First-principles data

Formula; Space group; Case; Theory; Remark; Result; experimental value
In4Ga2P5As; P3m1; +4.5% uniaxial strain along [1-100], other dimensions held; r2SCANh; -; theoretical direct band gap 0.710 eV; -
ordered PbS0.5Te0.5; Amm2; -; HSE06; -; theoretical direct band gap 1.076 eV; -
ordered Hg0.5Mg0.5Se; R3m; cell parameters taken from HgMgS2; HSE06@PBE; -; theoretical direct band gap 1.420 eV; -
SnCdPb2S4; R-3m; -; HISS; -; "theoretical direct band gap 0.950 eV; directionally averaged hole effective mass (harmonic mean) 0.301 m0"; -
ZnSe; R3m; -; r²SCAN; -; theoretical direct band gap 1.901 eV; ZnSe (F-43m): band gap = 2.8 eV (bulk)
BaCa3O4; Cmmm; -; HSE06; -; theoretical direct band gap 4.383 eV; -
ZnCN2; R-3m; -; B3PW91; -; theoretical direct band gap 5.024 eV; -
Lu2CS; R-3m; cell parameters taken from Y2CS; r²SCAN; -; theoretical direct band gap 0.719 eV; -
C10H8N2; P2_1/c; +3% strain along the [001] axis, no transverse cell relaxation; RS-DDH; -; theoretical direct band gap 5.880 eV; -
GeSn2Zn3O6; P4mm; at 2 GPa; HSE06; -; theoretical direct band gap 2.528 eV; -
In2CuAgS4; I-42m; -; HSE06; -; "theoretical direct band gap 1.219 eV; median of the optical transition energies 6.536 eV"; -
C4O2Se4; P2_1/c; -0.75% (010) biaxial strain; PBEsol+D3(BJ); -; theoretical direct band gap 2.726 eV; -
Sc4ZnMgSe8; F-43m; -; WC; -; theoretical direct band gap 0.393 eV; -
La2SnBr2; R-3m; -; HSE12; -; theoretical direct band gap 1.025 eV; -
Rb2SiF6; Fm-3m; -; PBE0@PBE; -; theoretical direct band gap 10.37 eV; -
orthorhombic HgO; -; [010] axis strained uniaxially by -0.8%; DD-r2SCANH; -; "theoretical direct band gap 2.869 eV; median of the optical transition energies 7.082 eV"; -
Ca2TeF2; P-3m1; -0.5% (11-20) biaxial strain; DD-r2SCANH; -; theoretical direct band gap 3.299 eV; -
Ga3In5Se7S; P3m1; +0.8% (0001) biaxial strain; evGW@r2SCAN; -; theoretical direct band gap 1.539 eV; -
Cd6S2SeTe3; P3m1; -2.4% (10-10) biaxial strain; HSE06; -; "theoretical direct band gap 0.842 eV; energy relative to the unstrained structure 8.651 meV per atom; average in-plane normal stress (+ tensile, − compressive) -1.735 GPa"; -
ZnSnCl6; R-3; +3% biaxial strain in the (0001) plane, other dimensions held; DSH; -; theoretical direct band gap 4.014 eV; -
CdI2-type SiS2; P-3m1; +6.75% shear strain between [0001] and [11-20]; r2SCANh; -; theoretical direct band gap 2.875 eV; -
CsMg4SbBi2; P4/mmm; -; CAM-B3LYP; -; theoretical direct band gap 3.795 eV; -
Rb3NbO4; I-42m; -; HSE06; -; "theoretical direct band gap 4.761 eV; directionally averaged hole effective mass (harmonic mean) 3.720 m0"; -
BiSbTe3; -; nanosheet, uniaxial Δa/a0 = +2%, with a the shortest lattice vector; HSEsol; -; theoretical direct band gap 1.281 eV; -
Ga2LaAg3O6; C2/m; [100] axis strained uniaxially by +2%; HSE06; -; "theoretical direct band gap 2.222 eV; directionally averaged hole effective mass (harmonic mean) 1.219 m0; energy relative to the unstrained structure 2.545 meV per atom; axial stress under uniaxial loading (tensile positive) 2.891 GPa"; -
Cs3MoO3H3; R3; +2% uniaxial strain along [1-100]; r2SCAN0; doubtful: the cells may differ in a second way, such as a distortion that only some of them made, so their differences needn't come from the stated change; theoretical direct band gap 5.113 eV; -
ScSeCl7; P1; -; GW (G0W0@r2SCAN); -; theoretical direct band gap 5.436 eV; -
Ca2ScBiO6; Fm-3m; -; DD-r2SCANH; -; theoretical direct band gap 5.019 eV; -
CdGeP2 chalcopyrite; -; -; HSE06; -; theoretical direct band gap 1.723 eV; band gap = 1.8 eV
Lu2Ge2O7; P43212; -; HSE06; -; theoretical direct band gap 5.665 eV; -
SrBr2; R-3m; -; PBE0; -; theoretical direct band gap 6.161 eV; -
α-quartz GeO2; P3121; +0.75% uniaxial strain along [1-100]; vdW-DF3-opt2; -; theoretical direct band gap 3.532 eV; unstrained GeO2 (hexagonal, quartz type, P3121): band gap = 6.6 eV